Calculated properties

AuGaTeS [Cc, monoclinic]
functional: phonons at Γ and the response to a field (r2SCAN+rVV10)
static relative permittivity supplied to AMSET: 10.8
ħω_po: 27 meV

Hf7Rh3 [P63mc]
functional: DFT-r2SCAN
theoretical VBM–CBM gap: 0.0 eV

W₃MnB₄(111) surface [Pmm2, orthorhombic]
functional: DFT-r2SCAN
specific surface energy: 2.5 J/m^2

Sc₄GeS₃ [R3̄m, rhombohedral]
functional: DFT-r2SCAN
magnetic moment: 0.0 μB/atom

ZrO2 [Pca21]
functional: DFT-r2SCAN
formation energy: -3.7 eV atom⁻¹
experiment: ZrO2 (phase not stated): formation enthalpy -1100.6 kJ/mol, or -3.8023 eV/atom (298 K)

LaCoNiAs₂ [I4̄m2, tetragonal]
functional: r2SCAN, Reuss's bound at 300 K
r2SCAN Reuss-averaged bulk modulus at 300 K: 93.1 GPa

NiRhSn4 [P4/mmm]
functional: DFT-r2SCAN
formation energy: -0.3 eV atom⁻¹

Cu2MgSnTe4 [I-42m]
functional: r2SCAN+rVV10
largest eigenvalue of κ_lat (r2SCAN, phonon BTE, T = 300 K): 6.54 W/mK

MnCo5Ga2 [I4/mmm]
functional: DFT-r2SCAN
formation energy: -0.1 eV atom⁻¹

MnIn2F6 [P-1]
functional: r2SCAN+U
K_0: 60 GPa

HgZnGe₂As₄ [I4̄, tetragonal]
functional: HSE06+D3
theoretical E_g^dir: 0.64 eV
theoretical SOC-corrected band gap: 0.52 eV
density ρ: 6.41 g cm⁻³
ΔE vs. competing phases: 24 meV/atom

TaAu₃ [P4/mmm, tetragonal]
functional: DFT-r2SCAN
minimum directional plasma frequency: 5.15 eV
largest principal plasma frequency: 7.16 eV
plasma frequency for light polarized along a: 7.16 eV
plasma energy along the b direction: 7.16 eV
c-axis plasma energy ħω_p: 5.15 eV
√⟨v_F²⟩: 7.47 10⁵ m/s

orthorhombic yttrium orthoaluminate
functional: DFT-r2SCAN
lattice thermal conductivity along the a axis at 300 K from the Boltzmann transport equation with r2SCAN: 9.74 W/mK
component of the lattice thermal conductivity tensor along b at 300 K (DFT-r2SCAN, BTE): 12.29 W/mK
r2SCAN BTE lattice thermal conductivity along c at 300 K: 11.84 W/mK
mean free path above which phonons carry half of the heat at 300 K (Boltzmann transport, r²SCAN): 79.8 nm
mean κ_lat at 300 K with no phonon–isotope scattering (r2SCAN phonon BTE): 11.32 W/mK
r2SCAN BTE 4ph share of heat-carrying phonon scattering at T = 300 K: 3.0 %
experiment: thermal conductivity 11 W/(m K) (orthorhombic), thermal conductivity 11 W/(m K) (orthorhombic, single crystal, 300 K, undoped)

Ba₂ZnO₃ [C2/c, monoclinic]
functional: r2SCANh
atomic volume: 17 Å³/atom
experiment: volume 17.36 Å³/atom (diffraction)

CaZn₃Te₄ [I4̄2m, tetragonal]
functional: DFT-HSE06
magnetic moment: 0.0 μB/atom

SrPd₂Ga₂(111) surface [P4/nmm, tetragonal]
functional: DFT-r2SCAN
work function φ: 3.6 eV

Hf₄BN₂ [Cmcm, orthorhombic]
functional: DFT-r2SCAN
K_0: 219 GPa

ThNiSi2 [Cmcm]
functional: DFT-r2SCAN
magnetic moment: 0.0 μB/atom

NiAl₂ [Fm3̄m, cubic], spin-orbit: if heavy
functional: isotropic Eliashberg theory in r2SCAN
isotropic Eliashberg T_c (r2SCAN, SOC-corrected where applicable): 0.0 K

Mg₂TeSe [R3m, rhombohedral]
functional: Boltzmann equation in r2SCAN+rVV10
wave-like tunneling fraction of the lattice thermal conductivity at 300 K from the Boltzmann transport equation with r2SCAN: 0.51 %
max-to-min anisotropy ratio of the phonon thermal conductivity at 300 K from r²SCAN BTE calculations: 1.26
minimum over directions of the lattice thermal conductivity κ_l at 300 K from r2SCAN Boltzmann transport: 10.32 W/mK
average phonon linewidth-to-frequency ratio at 300 K from the Boltzmann transport equation with r2SCAN: 0.85 %
orientation-averaged phonon thermal conductivity at 300 K from r²SCAN Boltzmann transport calculations: 12.12 W/mK
r²SCAN+rVV10 κ_l,avg at T = 300 K and grain size d = 20 nm: 3.02 W/mK

KGaSb₄ [Pnma, orthorhombic]
functional: r2SCAN+rVV10
rigidity modulus: 19 GPa
tensile modulus: 45 GPa

Mo₂SbAs₃O₁₂ [Pm, monoclinic]
functional: Boltzmann equation in r2SCAN
wave-like tunneling fraction of the lattice thermal conductivity at 300 K from the Boltzmann transport equation with r2SCAN: 12.30 %
max-to-min anisotropy ratio of the phonon thermal conductivity at 300 K from r²SCAN BTE calculations: 1.93
minimum over directions of the lattice thermal conductivity κ_l at 300 K from r2SCAN Boltzmann transport: 2.46 W/mK
average phonon linewidth-to-frequency ratio at 300 K from the Boltzmann transport equation with r2SCAN: 2.44 %
orientation-averaged phonon thermal conductivity at 300 K from r²SCAN Boltzmann transport calculations: 3.48 W/mK

ScAg₂Al [Fm3̄m, cubic]
functional: DFT-r2SCAN
magnetic moment: 0.0 μB/atom

Mg₃WN₄ [Pmn2₁, orthorhombic], temperature: 300, mass of: W, mass: 28.0
functional: Boltzmann equation in r2SCAN, with W's mass set to 28
Tr(κ_ph)/3 at T = 300 K from the phonon Boltzmann equation at the r2SCAN level, with one atomic species assigned a different mass: 44.31 W/mK
largest eigenvalue of κ_lat (r2SCAN, phonon BTE, T = 300 K, one element's mass altered): 47.82 W/mK
smallest principal component of the lattice thermal conductivity tensor at 300 K from the Boltzmann transport equation with r²SCAN and a modified mass for one element: 40.16 W/mK
κ_lat anisotropy ratio (max/min) at 300 K from the r2SCAN phonon BTE with mass substitution on a single element: 1.19
isotopically pure average lattice thermal conductivity at 300 K (r2SCAN, BTE, one element's mass changed): 46.86 W/mK
mean fractional linewidth ⟨Γ/ω⟩ at T = 300 K from the phonon BTE (r2SCAN, one element assigned a different mass): 0.62 %

Ag3AuTe2 [I4132]
functional: Boltzmann equation in r2SCAN+rVV10
average phonon linewidth-to-frequency ratio at 300 K from the Boltzmann transport equation with r2SCAN: 26.80 %

CuScSnS₃ [Cmc2₁, orthorhombic]
functional: DFT-HSE06
theoretical E_g^dir: 2.20 eV
theoretical SOC-corrected band gap: 2.00 eV
density ρ: 4.36 g cm⁻³
ΔE vs. competing phases: 33 meV/atom

MgRu4Si3 [P4/mmm], (001) surface
functional: DFT-r2SCAN
specific surface energy: 2.2 J/m^2

LaLu₃S₆ [P2₁/m, monoclinic]
functional: DFT-r2SCAN
largest eigenvalue of κ_lat (r2SCAN, phonon BTE, T = 300 K): 4.34 W/mK

Cu₅As [Cmmm, orthorhombic]
functional: r2SCAN+rVV10, from the optical spectrum
Drude plasma frequency: 6.86 eV

LaAuTl₂ [I4/mmm, tetragonal]
functional: anisotropic Eliashberg theory in PBEsol
T_c (aniso. Eliashberg): 2.4 K

Zr2Fe3Si [P63/mmc], (10-12) surface
functional: DFT-r2SCAN
work function φ: 3.4 eV

Ba3IrO5 [Immm]
functional: DFT-r2SCAN
formation energy: -2.3 eV atom⁻¹